When Ba₄Mn₄(P₂NO₆)(P₂O₇)₃ [P1] is calculated with r²SCAN+U, the density is 4.16 g/cm³.
When CTGS (catangasite) is calculated with r2SCAN, the shear modulus is 41 GPa and the Young's modulus is 110 GPa.
Experiment gives Bi4Ge3O12 (I-43d) a density of 7.12 g/cm³. We ran PBEsol on eulytine-type BGO and found that its density is 7.15 g/cm³ and its energy above competing phases is -11 meV/atom.
We ran r2SCAN on a neutral missing Si atom in MgSiB₂ [P4₂/mmc] (Si-rich) and found that its formation energy is 2.22 eV.
When BaPdZn [P4/nmm] is calculated with PBEsol, the volume is 24.9 Å³ per atom.
Measurements on K0.5Na0.5NbO3 (alloy, Amm2) find a Young's modulus of 102 GPa (298 K, poled ceramic, constant field). Measurements on KNaNb2O6 (alloy, Amm2) find a shear modulus of 54.6 GPa (ultrasonic interferometry at 2.7-10.8 GPa). We ran r2SCAN on KNaNb2O6 [Amm2] and found that its shear modulus is 50 GPa and its Young's modulus is 135 GPa.
We ran r2SCAN on TiZn₂Al [P4/mmm] and found that its formation energy is -0.36 eV per atom.
When PdPtCdSn [Cmcm] is calculated with PBEsol, the magnetic moment is 0.00 μB per atom.
When the (112̄0) surface of Pt₅Al₆O₁₂ [P6̄2m] is calculated with r2SCAN, the surface energy is 1.41 J/m².
Experiment gives Ca2Nb2O7 (phase not stated) a band gap of 4.3 eV (powder). We ran HSE06 on monoclinic calcium pyroniobate and found that its calculated band gap is 4.60 eV.
We ran r2SCAN on GaNbO2 [P-6m2] and found that its shear modulus is 103 GPa and its Young's modulus is 250 GPa.
We ran r²SCAN+rVV10 on KLa₃Eu₂ [P3̄m1] and found that its largest atomic moment is 7.40 μB, its magnetisation is 0.00 T, its size of the spin polarisation at Fermi level is 0.00 % and its lead of parallel spins over the best other order is -70 meV per magnetic atom.
When Ru11ReO47Br [P1] is calculated with optB86b-vdW, the magnetic moment is 0.00 μB per atom.
When KMg₂BiTe [Pnma] is calculated with HSE06+D3, the formation energy is -0.74 eV per atom.
We ran r2SCAN on the (101̄0) surface of chromium germanium carbide MAX phase [P6₃/mmc] and found that its work function is 4.36 eV.
When AgPb₂Nb₃O₁₀ [Cm] is calculated with HSEsol, the calculated band gap is 1.72 eV.
When KGd₂YO₄I₂ [P4/mmm] is calculated with r²SCAN+rVV10, the volume is 21.4 Å³ per atom.
When the (100) surface of Zr2Ru4PbSn [P4/mmm] is calculated with r2SCAN, the surface energy is 1.93 J/m².
When Ba₄Sm₂Cu₅TaO₁₄ [P4/mbm] is calculated with r2SCAN, the density is 7.16 g/cm³, the energy above competing phases is 0 meV/atom and the states at Fermi level is 0.08 per eV per atom.
When the (213̄1) surface of Gd₆WO₁₂ [R3̄] is calculated with r2SCAN, the surface energy is 0.95 J/m².
We ran r2SCAN on the (100) surface of SmPt2Ge2 [P4/nmm] and found that its surface energy is 1.14 J/m².
We ran an estimate of Ce³⁺'s light (r²SCAN+U ΔSCF and a learned potential's force constants, scaled to measurement) on strontium orthosilicate (Sr₂SiO₄) [Pnma] and found that its estimated energy of Ce³⁺'s 5d-4f emission is 2.08 eV.
We ran r2SCAN on Li₅Ta₆Se₁₂ [Cm] and found that its shear modulus is 35 GPa and its Young's modulus is 87 GPa.
We ran r2SCAN on PtGaGe [F4̄3m] and found that its shear modulus is 22 GPa and its Young's modulus is 61 GPa.